compound  space group  system  method  result  experimental value
Co2HfSi2  I4/mmm  +1.6% uniaxial strain along [001]  PBEsol  density of states N(E) averaged over approximately E<sub>F</sub> ± 0.2 eV 0.473 states/eV per atom; strain energy 2.716 meV/atom; σ (uniaxial, tension positive) 4.441 GPa  -
PbPt3S4  Pmmm  -  PET-OMAD-S (machine-learned potential)  softest optical mode frequency at q = 0 (negative if unstable) -45.61 cm^-1  -
Sb<sub>2</sub>S<sub>3</sub>  -  nanosheet  revPBE+D3(BJ)  calculated energy band gap 1.32 eV  -
SnSe<sub>2</sub>  -  nanosheet  PBE  electron affinity χ 5.25 eV  -
corundum V<sub>2</sub>O<sub>3</sub>  R-3c  -  PBEsol+U  net spin moment 0.80 μB/atom  -
hexagonal ordered Sn<sub>0.5</sub>Si<sub>0.5</sub>C  P6<sub>3</sub>mc  -  PBE  atomic volume 13.3 Å³/atom  -
rock salt YSe  Fm-3m  under biaxial strain of -3% in the (001) plane  PBEsol  softest optical mode frequency at q = 0 (negative if unstable) 200.8 cm^-1  -
orthorhombic TlAlZr<sub>2</sub>O<sub>6</sub>  Amm2  -  HSE06@PBE  calculated energy band gap 3.75 eV  -
tetragonal Gd<sub>2</sub>AuSn<sub>4</sub>  P-4m2  -  PBEsol  density of states N(E) averaged over approximately E<sub>F</sub> ± 0.2 eV 0.515 states/eV per atom; spin polarization around the Fermi energy -20.63 %; maximum spin magnetic moment on a single atom 6.794 Bohr magnetons  -
trigonal ordered In<sub>0.25</sub>Ga<sub>0.75</sub>Se  P3m1  [11-20] axis strained uniaxially by -2.4%  revPBE+D3(BJ)  strain energy 3.401 meV/atom; σ (uniaxial, tension positive) -1.823 GPa  -
monoclinic Bi<sub>2</sub>CSe  Cm  -  PBE  D<sub>calc</sub> 9.079 g/cm³; average distance from each atom to its closest neighbor 2.536 Å; cell length a 7.070 Å; b-axis lattice constant 3.859 Å; c-axis length 7.203 Å; conventional unit cell angle β 108.7 °  -
orthorhombic K<sub>2</sub>CoF<sub>4</sub>  Fmmm  -  PBE0  net spin moment 0.00 μB/atom  -
cubic ZnAg<sub>6</sub>Cl<sub>8</sub>  Fm-3m  -  GFN1-xTB (tight binding)  bulk modulus K 55 GPa  -
thortveitite-type Mg<sub>2</sub>P<sub>2</sub>O<sub>7</sub>  -  under biaxial strain of +0.8% in the (001) plane  PBEsol  atomic volume 10.8 Å³/atom  unstrained Mg2P2O7 (C2/m): volume = 10.69 Å³/atom (diffraction)
monoclinic Y<sub>2</sub>GeSiO<sub>7</sub>  Cm  biaxially strained by +1% in the (010) plane, cell otherwise fixed  r2SCAN  electron effective mass m* 0.48 m0  -
rhombohedral Pb<sub>2</sub>NI  R-3m  -  r²SCAN+rVV10  density of states N(E) averaged over approximately E<sub>F</sub> ± 0.2 eV 0.102 states/eV per atom  -